Within HSE06, rhombohedral bismuth scandate (space group R3m) is found to have a calculated band gap of 4.30 eV. triclinic TlI2 (space group P-1) was studied in HSE06, where its calculated band gap equals 1.52 eV. trigonal lead chloride (space group P-3m1) was studied in HSE06, where its calculated band gap equals 3.63 eV. Experimentally, PbCl2 (Pnma) has a band gap of 4.86 eV (probably a direct gap, at an unstated temperature, from optical spectra, on microcrystals embedded in NaCl). Rb3TaO4 (space group Cm) was studied in r²SCAN+rVV10, where its calculated band gap equals 4.01 eV.